Calculations on Sr₂ZnWO₆ in I4/m with GGA-PBEsol yield an atomic volume of 12 Å³ per atom. In experiments on Sr2ZnWO6 (Fm-3m), the volume is 12.59 Å³/atom (diffraction).

Calculations on Mn2Fe4SiGe in P4/mmm with r²SCAN (remark: doubtful: it relaxed to a cell whose proportions differ from the given one's by over 8%) yield a bulk modulus K of 157 GPa.

Calculations on ordered Sr₀.₇₅Ca₀.₂₅O in Pm-3m with r2SCAN+rVV10 yield an electron band mass of 0.52 m_e.

With SCAN, we obtain for Sn4SiGe3 in R3m a mean density of states in a window of roughly ±0.2 eV centred on EF of 0.112 states/eV per atom.

With LDA, we obtain for CuIn₅ in P4/mmm an atomic volume of 22 Å³ per atom.

Calculations on ScRhSi in Pnma with r²SCAN yield a formation energy of -1.2 eV per atom.

With r²SCAN, we obtain for Hf2PtGe in P21/m (+1.5% biaxial strain in the (001) plane, other dimensions held) a mean density of states in a window of roughly ±0.2 eV centred on EF of 0.566 states/eV per atom, an elastic strain energy of 9.785 meV per atom and an average of the two in-plane principal stresses (tension taken as positive) of 5.280 GPa.

With HSE, we obtain for TiNbMo₅ in Fmm2 a mean density of states in a window of roughly ±0.2 eV centred on EF of 0.615 states/eV per atom.

Calculations on Pt3Al5 in Cmmm (on the lattice of Pt3Cu5) with LDA yield a computed band gap of 0.0 eV.

With GGA-PBEsol, we obtain for TaTiRh₂ in P4/mmm a formation energy of -0.5 eV per atom.

With HSE06+D3(BJ), we obtain for C₆N₄ in Pm-3m a computed minimum direct band gap of 4.667 eV, a polycrystalline shear modulus in the Voigt-Reuss-Hill approximation of 366.7 GPa, an isotropic Young's modulus in the Voigt–Reuss–Hill (VRH) scheme of 850.3 GPa, an energy relative to the P21/c phase of -376.9 meV per atom, a ν_VRH of 0.159 and a longitudinal wave velocity of the polycrystalline aggregate of 16.46 km s⁻¹.

Calculations on C2Cl4N3Bi in Cmcm with r2SCAN+D3(BJ) yield a mean density of states in a window of roughly ±0.4 eV centred on EF of 0.474 states/eV per atom.

With GLLB-SC, we obtain for MgIn₂HfO₆ in R-3 a hole effective mass (harmonic mean over directions) of 1.979 m_e.

With rVV10, we obtain for TiVHf₂S₈ in P-3m1 an elastic stiffness coefficient c44 of 12.02 GPa, a largest single-site spin moment (m_max) of 1.124 μ_B and a ν_VRH of 0.242.

With AM05, we obtain for Cu2AlGaSSe3 in P1 an electron band mass of 0.12 m_e.

Calculations on Na₂HCl in P4/mmm with rVV10 yield a hole effective mass (harmonic mean over directions) of 1.337 m_e, a polycrystalline shear modulus in the Voigt-Reuss-Hill approximation of 16.81 GPa, an isotropic Young's modulus in the Voigt–Reuss–Hill (VRH) scheme of 41.53 GPa, an elastic stiffness coefficient c11 of 48.98 GPa and an elastic stiffness coefficient c12 of 19.52 GPa.